Computed values

We ran SevenNet-0 (machine-learned potential) on tetragonal cadmium actinium oxide (CdAc₂O₄) (space group I4/mmm) (on the lattice of MgAc2O4) and found that its Hill-averaged shear modulus G_H is 50.23 GPa, its VRH Young's modulus is 137.3 GPa, its elastic stiffness constant C11 is 338.5 GPa, its elastic stiffness constant C12 is 118.3 GPa, its elastic stiffness constant C13 is 95.25 GPa and its elastic stiffness constant C33 is 269.3 GPa.
We ran PET-OMAD-S (machine-learned potential) on hexagonal bismuth fluoride (BiF₃) (space group P6₃/mmc) (at 5 GPa) and found that its volume per atom is 12 Å³/atom. In the lab, BiF3 (Fm-3m) at ambient pressure shows a volume of 12.09 Å³/atom (295 K, diffraction).
We ran PET-OMat-S (machine-learned potential) on Li5PTe (space group P4/mmm) (on the lattice of Li5PSe) and found that its elastic stiffness constant C44 is 57.45 GPa, its VRH Poisson's ratio is 0.190, its longitudinal acoustic velocity (polycrystalline average) is 5.925 km/s, its isotropic aggregate V_S is 3.665 km/s and its Debye temperature from elastic constants is 486.3 K.
When monoclinic F2 H18 N2 Pb6 Pd1 (space group C2/m) is calculated with r²SCANh, the calculated lowest direct bandgap is 2.464 eV.